DFT results

* Ga₄SbAs₂P (P4̄2m), +2% biaxial strain parallel to (001): DFT (PBEsol) average volume per atom 24.2 A^3/atom
* GaInS₂ (P4/mmm): r2SCAN meta-GGA average volume per atom 20.2 A^3/atom
* Ir2Pd (I4/mmm), -1.6% biaxial strain in the (001) plane: PET-OMat-S (machine-learned potential) average volume per atom 14.5 A^3/atom
* Ni₂Pd₂SiGe₃ (Pm): MACE-MPA-0 (machine-learned potential) average volume per atom 14.6 A^3/atom
* ZrHfN₂ (P6̄m2): RPBE average volume per atom 12.1 A^3/atom
* Na₅Cl₄Br (R3̄m), -1.2% biaxial strain parallel to (0001): DFT-LDA average volume per atom 21.2 A^3/atom
* CaSi (F4̄3m): PBE+D3(BJ) average volume per atom 38.1 A^3/atom; vs measured: CaSi (Cmcm): volume = 24.22 Å³/atom (diffraction)
* Sc₂O₃ (R3̄c), uniaxial strain ∥ [11̄00]: -2%: DFT (PBEsol) average volume per atom 11.4 A^3/atom; vs measured: unstrained Sc2O3 (Ia-3): volume = 11.96 Å³/atom (diffraction)
* Ti4WC5 (R-3m): MACE-MPA-0 (machine-learned potential) average volume per atom 10.2 A^3/atom
* ZnCdTe₂ (P3m1): PET-OMat-S (machine-learned potential) average volume per atom 32.9 A^3/atom
* ScYbSi₂ (Amm2), -0.75% biaxial strain parallel to (100): MACE-MPA-0 (machine-learned potential) average volume per atom 20.0 A^3/atom
* Zn₂HgCdS₄ (P3m1), +2% biaxial strain parallel to (0001): Stillinger-Weber (force field) average volume per atom 22.7 A^3/atom
* YScMgO₄ (Aem2), P = 3 GPa: r2SCAN meta-GGA average volume per atom 11.5 A^3/atom
* PbSi₉ (I4̄m2): MACE-MPA-0 (machine-learned potential) average volume per atom 22.2 A^3/atom
* Ti₂S₃O (Amm2), uniaxial strain ∥ [010]: +0.8%: PET-OMat-S (machine-learned potential) average volume per atom 17.1 A^3/atom
* Bi₂MnTe₄ (R3̄m), uniaxial strain ∥ [112̄0]: -3%: PBE+D3(BJ) average volume per atom 30.1 A^3/atom; vs measured: unstrained Bi2MnTe4 (R-3m): volume = 31.69 Å³/atom (diffraction)
* ε-TaN (P6̄2m): DFT (PBE) average volume per atom 11.5 A^3/atom; vs measured: volume = 11.34 Å³/atom (diffraction)
* dhcp Al (P6₃/mmc): DFT (PBEsol) average volume per atom 16.2 A^3/atom; vs measured: Al (Fm-3m): volume = 16.41 Å³/atom (diffraction)
* Al₄PAs₂Sb (Cm): DFT (PBEsol) average volume per atom 23.7 A^3/atom
* GaSb-I: DFT-LDA average volume per atom 27.6 A^3/atom
* NbW2C3 (P-62m), at 10 GPa: PET-OMat-S (machine-learned potential) average volume per atom 10.6 A^3/atom
* Mo₂Zr₃HfN₆ (P3̄m1): DFT (PBEsol) average volume per atom 11.3 A^3/atom
* GaInSe₃ (I4/mcm): r2SCAN meta-GGA average volume per atom 23.9 A^3/atom
* GePb₃C₃Sn (Pm): DFT (PBEsol) average volume per atom 20.7 A^3/atom